Simulation summary

| compound | space group | case | theory | remark | result | lab value |
|---|---|---|---|---|---|---|
| MgCdZn2O4 | P4mm | - | GGA-PBE | - | CBM effective mass 0.21 m_0 | - |
| YNbO<sub>4</sub> | P-4m2 | - | GGA-PBE | - | mean atomic volume 12 Å3/atom | YNbO4 (C2/c): volume 12.36 Å³/atom (diffraction) |
| TiS<sub>2</sub> | P-3m1 | +3% biaxial strain in the (0001) plane, other dimensions held | PBE+D3(BJ) | - | mean NN distance 2.433 Å; shortest Ti–X distance (X in the first shell) 2.433 Å; longest Ti–X distance (X = first-shell neighbor) 2.433 Å | - |
| In5PAs2Sb2 | Imm2 | - | MACE-MPA-0+D3(BJ) (machine-learned potential) | - | wavenumber of the lowest-lying optical phonon at the Brillouin zone centre (negative if imaginary) 36.00 cm⁻¹ | - |
| Sb<sub>2</sub>RuFeO<sub>6</sub> | R3 | - | PET-OMat-S (machine-learned potential) | - | wavenumber of the lowest-lying optical phonon at the Brillouin zone centre (negative if imaginary) 79.68 cm⁻¹ | - |
| CoZrNi2Si4 | Pm | on the lattice of CoPtNi2Si4 | PW91 | - | theoretical bandgap 0.0 eV | - |
| Ti<sub>2</sub>NbTa<sub>2</sub>C<sub>5</sub> | R3m | - | r²SCAN | - | mean atomic volume 11 Å3/atom | - |
| ScGa<sub>2</sub>AlN<sub>4</sub> | P-42m | - | GGA-PBE | - | theoretical direct band gap 3.049 eV | - |
| Al<sub>2</sub>Rh | P4/mmm | +2.25% shear strain between [100] and [001] | PET-OMat-S (machine-learned potential) | without LO-TO splitting | highest-frequency Γ mode without LO–TO splitting 365 cm⁻¹ | - |
| Ga2Cu | P4/mmm | - | PET-OMat-S (machine-learned potential) | without LO-TO splitting | highest-frequency Γ mode without LO–TO splitting 223 cm⁻¹ | - |
| ordered W<sub>0.5</sub>Mo<sub>0.5</sub>Se<sub>2</sub> | - | two-dimensional (2D) nanosheet | GFN1-xTB (tight binding) | - | CBM effective mass 0.58 m_0 | - |
| h-MgO | P6<sub>3</sub>/mmc | at 4 GPa | LDA | - | wavenumber of the lowest-lying optical phonon at the Brillouin zone centre (negative if imaginary) 297.3 cm⁻¹ | - |